Calculated properties

According to r2SCAN meta-GGA, Sc$_{6}$Sn$_{2}$O (scandium tin oxide) (space group P$\bar{3}$m1, no. 164) (remark: the magnetic order is undecided) has a largest site-resolved magnetic moment of 0.36 μ_B, a μ_0M_s of 0.32 T, a spin polarization ratio at the Fermi energy (absolute value) of 0.00 % and an energy gain of the FM state over the most stable alternative spin configuration of 4 meV per magnetic atom.
At the r²SCAN+U level, rutile nickel fluoride (space group P4$_{2}$/mnm, no. 136) shows a largest site-resolved magnetic moment of 1.75 μ_B, a μ_0M_s of 0.00 T and an energy gain of the FM state over the most stable alternative spin configuration of -20 meV per magnetic atom. Measurements on it find an ordered moment of 2 μB (rutile, for Ni).
At the r2SCAN meta-GGA level, naquite (iron monosilicide) (remark: the magnetic order is undecided) shows a largest site-resolved magnetic moment of 1.50 μ_B, a μ_0M_s of 0.00 T, a spin polarization ratio at the Fermi energy (absolute value) of 0.00 % and an energy gain of the FM state over the most stable alternative spin configuration of -1.9 meV per magnetic atom. In the lab, FeSi (phase not stated) shows a saturation moment per atom of 0.1 μB (5 K, disordered alloy, per Fe atom, magnetisation measurements).
At the r2SCAN meta-GGA level, MnNiAs (space group F-43m) shows a largest site-resolved magnetic moment of 3.74 μ_B, a μ_0M_s of 1.06 T, a spin polarization ratio at the Fermi energy (absolute value) of 81 % and an energy gain of the FM state over the most stable alternative spin configuration of 189 meV per magnetic atom.
At the r2SCAN meta-GGA level, NbVO$_{2}$ (niobium vanadium oxide) (space group R$\bar{3}$m, no. 166) shows a largest site-resolved magnetic moment of 1.07 μ_B, a μ_0M_s of 0.09 T, a spin polarization ratio at the Fermi energy (absolute value) of 18 % and an energy gain of the FM state over the most stable alternative spin configuration of -49 meV per magnetic atom.
At the r²SCAN+U level, ScAl2MoO6 (space group P-3m1) shows a largest site-resolved magnetic moment of 1.80 μ_B, a μ_0M_s of 0.00 T and an energy gain of the FM state over the most stable alternative spin configuration of -72 meV per magnetic atom.
According to r²SCAN+U, V$_{3}$B$_{7}$O$_{13}$I (space group F$\bar{4}$3c, no. 219) (remark: the magnetic order is undecided) has a largest site-resolved magnetic moment of 2.27 μ_B, a μ_0M_s of 0.46 T and an energy gain of the FM state over the most stable alternative spin configuration of 0.0 meV per magnetic atom.
At the r2SCAN meta-GGA level, BaCaN$_{4}$ (barium calcium nitride) (space group C2/m, no. 12) shows a largest site-resolved magnetic moment of 0.27 μ_B, a μ_0M_s of 0.00 T, a spin polarization ratio at the Fermi energy (absolute value) of 0.00 % and an energy gain of the FM state over the most stable alternative spin configuration of -52 meV per magnetic atom.
According to OFR2, intermetallic FeCu (space group P4/mmm, no. 123) has a largest site-resolved magnetic moment of 2.71 μ_B, a μ_0M_s of 1.39 T, a spin polarization ratio at the Fermi energy (absolute value) of 55 % and an energy gain of the FM state over the most stable alternative spin configuration of 45 meV per magnetic atom. When Fe0.5Cu0.5 (alloy, Fm-3m) is measured, the ordered moment is 2.35 μB (for Fe, low-temperature saturation magnetization). When FeCu (alloy, Fm-3m) is measured, the saturation moment per atom is 1.162 μB (0 K, saturation magnetization).
At the r2SCAN meta-GGA level, Fe7TaO12 (space group C2/m) (remark: the magnetic order is undecided) shows a largest site-resolved magnetic moment of 3.81 μ_B, a μ_0M_s of 0.16 T, a spin polarization ratio at the Fermi energy (absolute value) of 74 % and an energy gain of the FM state over the most stable alternative spin configuration of -248 meV per magnetic atom.
According to r2SCAN meta-GGA, intermetallic MnCoRhGa (space group F$\bar{4}$3m, no. 216) has a largest site-resolved magnetic moment of 3.67 μ_B, a μ_0M_s of 0.00 T, a spin polarization ratio at the Fermi energy (absolute value) of 0.00 % and an energy gain of the FM state over the most stable alternative spin configuration of -4 meV per magnetic atom. In the lab, MnCoRhGa (alloy, Fm-3m) shows a saturation moment per atom of 0.8475 μB (5 K, SQUID magnetometry).
At the r2SCAN meta-GGA level, intermetallic Ho$_{3}$Sc$_{2}$Al$_{4}$ (space group P6$_{3}$/mcm, no. 193) (remark: 4f moments left out) shows a largest site-resolved magnetic moment of 0.16 μ_B, a μ_0M_s of 0.05 T, a spin polarization ratio at the Fermi energy (absolute value) of 19 % and an energy gain of the FM state over the most stable alternative spin configuration of 5 meV per magnetic atom.
At the r²SCAN+rVV10 level, PtPaSe (platinum protactinium selenide) (space group P4/nmm, no. 129) (remark: the magnetic order is undecided) shows a largest site-resolved magnetic moment of 0.54 μ_B, a μ_0M_s of 0.14 T, a spin polarization ratio at the Fermi energy (absolute value) of 47 % and an energy gain of the FM state over the most stable alternative spin configuration of 2 meV per magnetic atom.
At the r²SCAN+U level, Bi$_{3}$Co$_{2}$NbO$_{9}$ (bismuth cobalt niobium oxide) (space group P2$_{1}$/c, no. 14) shows a largest site-resolved magnetic moment of 2.61 μ_B, a μ_0M_s of 0.00 T and an energy gain of the FM state over the most stable alternative spin configuration of -28.6 meV per magnetic atom.
According to r²SCAN+U, Fe$_{3}$Ge$_{2}$O$_{8}$ (space group C2/m, no. 12) has a largest site-resolved magnetic moment of 3.99 μ_B, a μ_0M_s of 0.00 T and an energy gain of the FM state over the most stable alternative spin configuration of -68 meV per magnetic atom.
At the r2SCAN meta-GGA level, Ta$_{2}$O$_{3}$F$_{3}$ (space group Pm$\bar{3}$m, no. 221) (remark: the magnetic order is undecided) shows a largest site-resolved magnetic moment of 0.20 μ_B, a μ_0M_s of 0.00 T, a spin polarization ratio at the Fermi energy (absolute value) of 0.00 % and an energy gain of the FM state over the most stable alternative spin configuration of -1 meV per magnetic atom.
According to r2SCAN meta-GGA, TaMn$_{2}$B$_{4}$ (tantalum manganese boride) (space group Immm, no. 71) has a largest site-resolved magnetic moment of 2.36 μ_B, a μ_0M_s of 0.88 T, a spin polarization ratio at the Fermi energy (absolute value) of 19 % and an energy gain of the FM state over the most stable alternative spin configuration of 61 meV per magnetic atom.
At the r2SCAN meta-GGA level, CaLa$_{3}$Rh$_{4}$O$_{14}$ (calcium lanthanum rhodium oxide) (space group Pmna, no. 53) (remark: the magnetic order is undecided) shows a largest site-resolved magnetic moment of 0.60 μ_B, a μ_0M_s of 0.00 T, a spin polarization ratio at the Fermi energy (absolute value) of 0.00 % and an energy gain of the FM state over the most stable alternative spin configuration of -3 meV per magnetic atom.
According to r2SCAN meta-GGA, Tm$_{6}$BiO$_{12}$ (thulium bismuth oxide) (space group R$\bar{3}$, no. 148) (remark: 4f moments left out) has a largest site-resolved magnetic moment of 0.16 μ_B, a μ_0M_s of 0.05 T, a spin polarization ratio at the Fermi energy (absolute value) of 100 % and an energy gain of the FM state over the most stable alternative spin configuration of 13 meV per magnetic atom.
At the r²SCAN+U level, NiTi$_{2}$O$_{5}$ (nickel titanium oxide) (space group C2/c, no. 15) shows a largest site-resolved magnetic moment of 1.69 μ_B, a μ_0M_s of 0.00 T and an energy gain of the FM state over the most stable alternative spin configuration of -3 meV per magnetic atom.
According to r2SCAN meta-GGA, L12 Ni$_{3}$Fe has a largest site-resolved magnetic moment of 3.19 μ_B, a μ_0M_s of 1.43 T, a spin polarization ratio at the Fermi energy (absolute value) of 57 % and an energy gain of the FM state over the most stable alternative spin configuration of 112 meV per magnetic atom. Experimentally, it has an ordered moment of 2.97 μB (Cu3Au type (L1_2), for Fe, 298 K, neutron diffraction and magnetization) and a saturation magnetisation of 1.21 T (aged for maximum atomic ordering, approximate value).
According to r²SCAN+U, HfV$_{3}$O$_{8}$ (hafnium vanadium oxide) (space group Pc, no. 7) has a largest site-resolved magnetic moment of 0.84 μ_B, a μ_0M_s of 0.29 T and an energy gain of the FM state over the most stable alternative spin configuration of 1 meV per magnetic atom.
According to r2SCAN meta-GGA, intermetallic Cs$_{8}$Ag (space group I4/m, no. 87) has a largest site-resolved magnetic moment of 0.04 μ_B, a μ_0M_s of 0.00 T and a spin polarization ratio at the Fermi energy (absolute value) of 0.00 %.
At the r²SCAN+U level, CoFe$_{3}$Rh$_{8}$O$_{16}$ (cobalt iron rhodium oxide) (space group Cm, no. 8) shows a largest site-resolved magnetic moment of 3.33 μ_B, a μ_0M_s of 0.04 T and an energy gain of the FM state over the most stable alternative spin configuration of -6 meV per magnetic atom.